Computed values

Y3ScS6 (space group P21/m)
functional: a photodiode's simulation (drift-diffusion, with HSE06's gap and AMSET on r2SCAN's bands)
PD bandwidth: 12.18 GHz
bandwidth-efficiency product: 11.59 GHz
saturation photocurrent density: 2945.4 A/cm²

KAlSb4 (space group Pnma)
functional: Slack's formula on r2SCAN's elastic constants
lattice thermal conductivity at room temperature from the Slack model: 1.6 W m-1 K-1

ZrTaN (space group P4/nmm)
functional: r2SCAN
formation energy: -1.28 eV per atom

Cu2CdSnSeS3(010) surface (space group Cm)
functional: r2SCAN+rVV10
surface formation energy: 0.74 J/m^2

Sr3CaO4 (space group Imm2)
functional: r2SCAN
bulk modulus B: 79 GPa

Al2AsP (space group P-4m2)
functional: r2SCAN+rVV10
ρ: 3.09 g cm⁻³
signed distance to the hull of all other phases (positive above): 6 meV per atom
E_coh: 4.19 eV per atom

PdAuTl2 (space group P-3m1)
functional: r2SCAN
shear modulus μ: 16 GPa
Young modulus: 44 GPa

Cd4Te3Se (space group P-43m)
functional: r2SCAN+rVV10
formation energy: -0.56 eV per atom

K2Pb2Ge2O7 (space group P-3)
functional: Boltzmann equation in r2SCAN
r2SCAN average phonon linewidth-to-frequency ratio at room temperature: 38.5 %

GdTiO3(001) surface (space group Pnma)
functional: r2SCAN+rVV10
surface formation energy: 1.61 J/m^2

Hf2AlN MAX phase
functional: HSE06
phonon mean free path at 50% cumulative lattice thermal conductivity at room temperature (BTE, HSE06): 83.8 nm
relative weight of the four-phonon channel in the scattering of phonons that carry heat, from HSE06-based Boltzmann transport at room temperature: 7.4 %
bulk-normalised phonon thermal conductivity κph/κph,bulk at grain size d = 50 nm and T = 300 K (HSE06): 37.6 %

wurtzite HgTe
functional: r2SCAN+rVV10
average volume per atom: 34.8 Å3/atom
lab value: HgTe (F-43m): volume 33.85 Å³/atom (diffraction)

SrGa2O4 (space group P63)
functional: r2SCAN
formation energy: -2.44 eV per atom

Li2TiTeO6 (space group Pnn2)
functional: the Bethe-Salpeter equation (on r2SCAN's bands)
Eb^BSE (lowest singlet exciton): 0.848 eV
singlet–triplet exchange splitting of the lowest exciton: 120.2 meV
energy of the first non-dark singlet exciton relative to the lowest singlet: 0.000 meV

Ti2TaTl (space group P4/mmm)
functional: r2SCAN
maximum local magnetic moment: 0.53 μ_B
net magnetization: 0.00 T
absolute DOS spin polarization at EF: 0.00 %
energy gain of the FM state over the most stable alternative spin configuration: -5 meV per magnetic atom

CdZn2O3 (space group Cc)
functional: r2SCAN+rVV10
shear modulus μ: 28 GPa
Young modulus: 79 GPa

La3Co4Si4 (space group I-43m)
functional: r2SCAN
maximum local magnetic moment: 0.96 μ_B
net magnetization: 0.00 T
absolute DOS spin polarization at EF: 0.00 %
energy gain of the FM state over the most stable alternative spin configuration: -55 meV per magnetic atom

Nb4N5 (space group I4/m)
functional: r2SCAN, quasi-harmonic to first order
direction-averaged linear expansion coefficient αL(300 K) computed with the r2SCAN functional: 6.7 10⁻⁶/K
mean linear CTE (300–1000 K, r2SCAN): 8.0 10⁻⁶/K
Grüneisen γ (300 K, r²SCAN): 2.02
constant-volume thermal pressure coefficient at room temperature from the r2SCAN functional: 5.61 MPa/K

PrPdSb(0001) surface (space group P63/mmc)
functional: r2SCAN
workfunction: 1.96 eV

NbFeB(11-21) surface (space group P-62m)
functional: r2SCAN
surface formation energy: 3.06 J/m^2

LaYO2(O2) (space group P21/m)
functional: HSE06
calculated Eg^dir: 5.59 eV
ρ: 5.74 g cm⁻³
signed distance to the hull of all other phases (positive above): 39 meV per atom

Sr2P2Se6 (space group P21/c)
functional: phonons at Γ and the response to a field (r2SCAN+rVV10)
static dielectric constant used in AMSET: 9.2
effective polar optical phonon energy: 19 meV

InGaTe (space group Imma)
functional: r2SCAN, harmonic
r2SCAN-calculated lowest optical vibrational frequency at Γ (minus sign for imaginary modes): -6 cm⁻¹
r2SCAN maximum zone-center phonon frequency without the nonanalytic correction: 220 cm⁻¹
r2SCAN minimum phonon frequency ω_min over cell-doubling modes (< 0 if imaginary): -6 cm⁻¹
upper limit of the r2SCAN phonon spectrum: 223 cm⁻¹

Sr3P2 (space group I-42d)
functional: AMSET without the carriers' screening of phonons (r2SCAN's bands fitted to HSE06's, with spin-orbit coupling)
AMSET-calculated electron mobility μe at 600 K: 15 cm²/(V s)
n-type PF_max at 600 K calculated with AMSET: 1.2 μW/(cm K²)
AMSET-predicted Seebeck coefficient α at 600 K for 10¹⁹ cm⁻³ electron doping: -235 uV/K
ZT at optimal n-type doping (T = 600 K, assumed κL): 0.07
AMSET-calculated n-type mobility at 600 K along the axis with the second-highest mobility: 12 cm²/(V s)
polar optical phonon scattering rate of electrons in the pure crystal at 600 K: 210.6 per ps